How well do first-principles methods describe double perovskite Cs2AgSbCl6 (Fm-3m)?

Lattice constant a: calculated: DFT-PBE 10.84 Å | expt.: 10.701 Å (powder X-ray diffraction)
Volume: calculated: hybrid DFT (HSE06) 31.41 Å³/atom; LAK 31.42 Å³/atom; SevenNet-0 (machine-learned potential) 32.05 Å³/atom; revPBE+D3(BJ) 31.42 Å³/atom; PET-OMAD-S (machine-learned potential) 29.55 Å³/atom; PBE+D3 31.34 Å³/atom; DFT-PBE 31.88 Å³/atom; PET-OMat-S (machine-learned potential) 31.85 Å³/atom | expt.: 30.32 Å³/atom (213 K, diffraction)
Highest zone-center phonon (calculated without LO-TO splitting): calculated: DFT-PBE 252.1 cm⁻¹ | expt.: 288 cm⁻¹ (powder, Raman)